Formula & Symmetry & System & Method & Remark & Result & measured \\
\hline
tetragonal Au2GeS4Zn & No. 121 & - & DFT-PBEsol & - & heat of formation -0.2 eV/atom & - \\
indium arsenide (InAs) & - & biaxially strained by -1.2% in the (111) plane & GFN1-xTB (tight binding) & without LO-TO splitting & highest Γ-point phonon frequency 233 cm-1 & unstrained InAs (zinc blende, F-43m): highest zone-centre phonon = 218.7 cm⁻¹ (300 K, micro-Raman backscattering) \\
rhombohedral PtSTe & No. 160 & - & optB88-vdW & doubtful & N(E) within ~0.2 eV of EF 0.633 states/eV per atom & - \\
Cd4Zn4Te7Se & P3m1 & - & Stillinger-Weber (force field) & - & incompressibility 51 GPa & - \\
trigonal ordered Ge0.25Si0.75O2 & No. 143 & biaxially strained by -1% in the (0001) plane & PET-OMAD-S (machine-learned potential) & - & energy difference ΔE with respect to the unstrained lattice 0.620 meV/atom; half-trace of the in-plane stress tensor (compression negative) -0.624 GPa & - \\
tetragonal Ag3Bi2In3N2 & No. 99 & - & DFT-PBEsol & - & heat of formation 0.4 eV/atom & - \\
Cd3Sb2 & Pn-3m & - & DFT (r2SCAN) & - & lattice parameter along the a axis 6.763 Å; ρ_calc 6.236 g/cm³; mean distance to the closest neighbouring atom 2.928 Å & Cd3Sb2 (monoclinic): density = 7.07 g/cm³ \\
trigonal C2PbSi & No. 156 & - & GW (G₀W₀@PBEsol) & - & computed lowest direct bandgap 1.186 eV & - \\
trigonal Ca2F6Sr & No. 164 & - & DFT-PBEsol & - & elastic modulus C13 59.62 GPa; elastic modulus C33 126.0 GPa; elastic modulus C44 45.34 GPa; VRH Poisson's ratio 0.299; isotropic aggregate VP 5.973 km s⁻¹; transverse acoustic velocity vT in polycrystalline form 3.200 km s⁻¹ & - \\
monoclinic Ag3AuI4In4N4 & No. 5 & - & PET-OMat-S (machine-learned potential) & - & V/N 25 A^3/atom & - \\
Ge3Si & Cm & +3% biaxial strain in the (001) plane & DFT-PBEsol & doubtful & energy difference ΔE with respect to the unstrained lattice 17.87 meV/atom & - \\
monoclinic CO8Si2Sn & No. 5 & P = 4 GPa & DFT-PBE & doubtful & harmonic average of the effective mass of holes over crystal directions 3.190 mₑ & - \\